Experimentally, Cu2ZnGeSe4 (I-42m) has a volume of 21.73 Å³/atom (diffraction). Calculations on stannite-type Cu2ZnGeSe4 with PET-OMAD-S (machine-learned potential) yield a volume per atom of 21.4 Å³/atom. With DFT-r2SCAN, we obtain for RuGaF6 (space group R-3) a volume per atom of 11.9 Å³/atom. When unstrained MgSiN2 (Pna21) is measured, the shear modulus is 113 GPa (powder), the Young's modulus is 281 GPa (ceramic), the Poisson's ratio is 0.237 (ceramic), the longitudinal speed of sound is 10.33 km/s (polycrystal), the transverse speed of sound is 5.99 km/s (polycrystal) and the Debye temperature is 900 K (polycrystal, from elastic constants). Calculations on MgSiN2 (space group Cm) (constrained to the MgGeN2 lattice) with SevenNet-l3i5+D3(BJ) (machine-learned potential) yield a Voigt–Reuss–Hill shear modulus of 89.29 GPa, a modulus of elasticity (Hill average) of 212.5 GPa, a Poisson's ratio νH in the Hill approximation of 0.190, a polycrystalline longitudinal sound velocity of 9.098 km s⁻¹, a vt (polycrystal) of 5.627 km s⁻¹ and a Debye characteristic temperature from elastic data of 810.7 K. Calculations on Ta3Zr2CN4 (space group P3m1) with DFT (LDA) yield a volume per atom of 11.1 Å³/atom. With PBEsol0, we obtain for Sc2In2GaN5 (space group R-3m) a volume per atom of 11.1 Å³/atom. In experiments on C18H10Cl2O2S2 (P-1) at ambient pressure, the optical gap is 2.08 eV (295 K, optical spectroscopy). Calculations on C18H10Cl2O2S2 (space group P-1) (at 2 gigapascals) with GW (G0W0 from HSE06) yield a calculated minimum vertical band gap of 3.052 eV. With DFT (LDA), we obtain for PtAg3 (space group Pm-3m) (+2.4% shear deformation between [001] and [110]) an electronic density of states near the Fermi level (within about 0.2 eV) of 0.287 states/eV per atom and an average electron speed at the Fermi level of 8.434 10⁵ m/s. With BLYP, we obtain for Ta3W2 (space group I4/mmm) a volume per atom of 17.9 Å³/atom. Calculations on CuMg2GaTe4 (space group I-42m) with vdW-DF-cx yield a ΔHf of -0.47 eV atom⁻¹. Calculations on Ba2SnTe3 (space group C2/c) (at 4.5 gigapascals) with DFT-r2SCAN yield a hole effective mass mh* harmonically averaged over directions of 0.718 m_0. With DFT-PBEsol, we obtain for Ti2SiMoC4 (space group P3m1) (-1% (0001) biaxial strain) a calculated bandgap of 0.00 eV. With DFT-r2SCAN, we obtain for TiV2CrC4 (space group R3m) (under biaxial strain of +1.5% in the (0001) plane, other dimensions fixed) a ⟨dNN⟩ of 2.092 Å, a minimum distance from Ti to its nearest neighbors of 2.145 Å and a distance from Ti to its farthest first-shell neighbor of 2.154 Å. Calculations on Mg2Zn2SSe3 (space group R3m) (constrained to the Cd2Zn2SSe3 lattice) with MS2 yield a calculated bandgap of 1.89 eV. In experiments on unstrained SnO (P4/nmm), the refractive index is 2.78 (at 589 nm). Calculations on SnO (space group Pca2_1) (uniaxial [100] strain of +3%) with rev-vdW-DF2 yield an absorption edge at α = 10 μm⁻¹ of 2.709 eV, an optical reflectance for 589 nm light of 25.70 %, a RI at 589 nm of 3.051, a k (589 nm) of 0.115, a RI at 193 nm of 1.673 and a k (193 nm) of 1.261. Calculations on SrNi3O4 (space group Cmmm) with WC yield a net magnetization of 0.26 μB/atom. With LAK, we obtain for YTiNbIr2 (space group I-4m2) a calculated bandgap of 0.00 eV. Calculations on Cu3Au-type HfPt3 with DFT-HSE06 yield a calculated bandgap of 0.00 eV. With DFT-PBEsol, we obtain for PdNi3Si2 (space group P-6m2) (on the lattice of CoNi3Si2) an electronic density of states near the Fermi level (within about 0.2 eV) of 0.514 states/eV per atom. With DFT-PBEsol, we obtain for Hg2Cd3Se4Te (space group Imm2) (-1% (100) biaxial strain) a total energy per atom referenced to zero strain of 1.518 meV atom⁻¹ and a half-trace of the in-plane stress tensor (compression negative) of -0.740 GPa. Calculations on CCl2F2 (space group Fdd2) (at 3 GPa) with HSE06+D3 (remark: doubtful) yield an average electron effective mass of 2.20 m_0. With N12-SX, we obtain for VSn2Se6 (space group C2/m) a largest local magnetic moment (spin contribution) of 1.263 μB. Calculations on Hg2PbTe3 (space group Cmc2_1) with DFT-r2SCAN yield a ΔHf of -0.20 eV atom⁻¹. Calculations on Fe7GaAl4 (space group P-3m1) with MACE-MPA-0 (machine-learned potential) yield a bulk modulus of 148 GPa. With DFT-r2SCAN, we obtain for RhCu3Al3 (space group R3m) a ΔHf of -0.26 eV atom⁻¹.